Calculated properties

GW (G0W0@PBE) predicts that the magnesium zinc oxide Mg3ZnO4 in #221 has a computed minimum direct band gap of 5.159 eV. DFT-LDA predicts that B2NP in #187 (under an applied pressure of 2 GPa) has a computed minimum direct band gap of 0.345 eV. r2SCAN meta-GGA predicts that Ba3HfZr2O9 in Cmmm has a computed minimum direct band gap of 4.048 eV. HSE06@PBE gives PbGeSi2O8 in #5 a computed minimum direct band gap of 3.728 eV. PBE0 predicts that In2O3 (indium oxide) in #61 (+1.5% shear, axes [100] and [001]) has a computed minimum direct band gap of 3.349 eV. Experiment gives unstrained In2O3 (cubic, Ia-3) a band gap of 2.8 eV. HSE06@PBE gives Mg2Zn2S3Se in P3m1 (+0.8% biaxial strain in the (10-10) plane) a computed minimum direct band gap of 2.931 eV. DFT (PBE) predicts that Sn3GeSi2N8 in #6 has a computed minimum direct band gap of 1.013 eV. rev-vdW-DF2 predicts that the zinc tin oxide ZnSnO2 in #99 has a computed minimum direct band gap of 1.921 eV. PBE0@PBE gives YTaO4 (yttrium tantalate) in #115 (under an applied pressure of 8 GPa) a computed minimum direct band gap of 5.456 eV. In experiments on YTaO4 (C2/c) at ambient pressure, the band gap is 5.0 eV (transmittance). LAK gives the cesium rubidium tin bromide CsRbSn2Br6 in #123 a computed minimum direct band gap of 1.045 eV. LAK predicts that fluorite ceria in #225 (under an applied pressure of 16 GPa) has a computed minimum direct band gap of 2.516 eV. When CeO2 (fluorite, Fm-3m) at ambient pressure is measured, the smallest direct gap is 3.37 eV (powder, diffuse reflectance). PBE0@PBE gives the gallium aluminum arsenide Ga2Al5As7 in #5 (-1.5% (100) biaxial strain) a computed minimum direct band gap of 2.984 eV. DFT (PBE) predicts that Ag2PdP2O7 in #15 (+2% (010) biaxial strain) has a computed minimum direct band gap of 1.194 eV. PBE+D3 gives rutile SnO2 in P42/mnm (+2% uniaxial strain along [100]) a computed minimum direct band gap of 0.902 eV. In the lab, SnO2 (P42/mnm) shows a band gap of 3.5 eV (n-type electrode). PBE0 predicts that In4P3As in #121 has a computed minimum direct band gap of 1.755 eV. PBE0@PBE predicts that CdSnSi2O7 in #5 (+0.75% (001) biaxial strain) has a computed minimum direct band gap of 5.239 eV. HSE06 hybrid DFT gives the magnesium zinc selenide MgZnSe2 in #65 a computed minimum direct band gap of 2.822 eV. HSE06 hybrid DFT predicts that the lead silver zirconium telluride PbAg2ZrTe4 in #35 has a computed minimum direct band gap of 1.743 eV. WC predicts that GaAl3N4 in P3m1 has a computed minimum direct band gap of 3.240 eV. When GaAl3N4 (alloy, P63mc) is measured, the band gap is 5.2 eV (film, doped, 295 K, photoluminescence). HSE06@PBE predicts that Si2GeO6 in C222 (+1% biaxial strain in the (100) plane) has a computed minimum direct band gap of 6.493 eV. HSE06 hybrid DFT gives Mg2Ge2N3Cl3 in #146 (+1.2% (10-10) biaxial strain) a computed minimum direct band gap of 3.027 eV. DFT-LDA predicts that the indium gallium aluminum phosphide InGa2AlP4 in #38 has a computed minimum direct band gap of 1.213 eV. HSE06@PBE gives a 2D form of Mg2H2O3 (isotropic in-plane strain of +0.75%) a computed minimum direct band gap of 4.246 eV. GW (G0W0@PBE) predicts that the barium aluminum zirconium oxide BaAl2ZrO6 in #123 has a computed minimum direct band gap of 3.574 eV.